{"compound": "rhombohedral Mg2NCl", "space_group": "R-3m", "method": "PBEsol, at 300 K with vibrations", "PBEsol volume at 300 K including vibrational effects [Å³ per atom]": 14.16}
{"compound": "orthorhombic PdLiS", "space_group": "Cmme", "method": "r2SCAN", "cell volume per atom [Å³ per atom]": 16.8}
{"compound": "Mg2CoH5", "space_group": "I4/mmm", "system": "no spin", "method": "r2SCAN", "ΔHf [eV atom⁻¹]": -0.24, "expt.": "Mg2CoH5 (P4/nmm): formation enthalpy -215 kJ/mol"}
{"compound": "orthorhombic BiCl3", "space_group": "Cmcm", "method": "r2SCAN", "cell volume per atom [Å³ per atom]": 26.4, "expt.": "BiCl3 (Pna21): volume 27.58 Å³/atom (diffraction)"}
{"compound": "AlO(OH)·H2O", "space_group": "P1", "method": "r2SCAN+rVV10", "cell volume per atom [Å³ per atom]": 7.1, "expt.": "AlH3O3 (P21/c): volume 7.64 Å³/atom (diffraction)"}
{"compound": "tetragonal PtMn2O6", "space_group": "P42/mnm", "method": "r2SCAN+U", "calculated Eg^dir [eV]": 0.76}
{"compound": "orthorhombic Cr2BiYO8", "space_group": "F222", "method": "r2SCAN+U", "magnetic moment [μB per atom]": 0.17}
{"compound": "cubic OsNiSr2O6", "space_group": "Fm-3m", "method": "r2SCAN", "magnetic moment [μB per atom]": 0.40}